Simulation summary

We ran r²SCAN on Ca2Ir5Ga4 (Fmmm) and found that its V/N is 18.3 Å3/atom.
We ran r²SCAN on Pd6Ni2V (C2/m) and found that its V/N is 13.8 Å3/atom.
We ran r2SCAN+U on RbBaUI6 (P-31c) and found that its V/N is 54.2 Å3/atom.
When Mn2CaBa4O9 (P321) is calculated with r2SCAN+U, the V/N is 15.2 Å3/atom.
When In3Au2Y (Pmc2_1) is calculated with r²SCAN, the V/N is 22.6 Å3/atom.
When Np2BaRb2O7 (I4/mmm) is calculated with r²SCAN, the V/N is 18.0 Å3/atom.
We ran r²SCAN on InPt6Pa (P4/mmm) and found that its V/N is 17.1 Å3/atom.
We ran r²SCAN on Al8MoW2 (C2/m) and found that its V/N is 14.9 Å3/atom.
When La4CaS5 (I4/m) is calculated with r2SCAN+rVV10, the V/N is 24.8 Å3/atom.
We ran r2SCAN+U on Ce3Na5O8 (R-3m) and found that its V/N is 14.5 Å3/atom.
When GdAtCl2 (C2/m) is calculated with r2SCAN+rVV10, the V/N is 36.0 Å3/atom.
We ran r²SCAN on Mo9Tl2S11 (R-3) and found that its V/N is 20.6 Å3/atom. Experiment gives it a volume of 20.09 Å³/atom (diffraction).
When Al4CuPdY2 (Amm2) is calculated with r²SCAN, the V/N is 18.5 Å3/atom.
When Pt4Pd5Mg2 (P-1) is calculated with r²SCAN, the V/N is 15.2 Å3/atom.
We ran r²SCAN on Y4Se7 (P-42m) and found that its V/N is 24.1 Å3/atom.
We ran r2SCAN+rVV10 on LaY4Bi5 (Immm) and found that its V/N is 32.2 Å3/atom.